Computed values

r²SCAN+D3(BJ) run on CdPbSSe (space group R3m), at 2 GPa finished: theoretical minimum direct band gap = 1.284 eV
revTPSS run on TiO2 (titanium dioxide) (space group Pnma) finished: theoretical minimum direct band gap = 3.263 eV [experiment: TiO2 (anatase, I41/amd): smallest direct gap 3.98 eV (experiment quoted from earlier work)]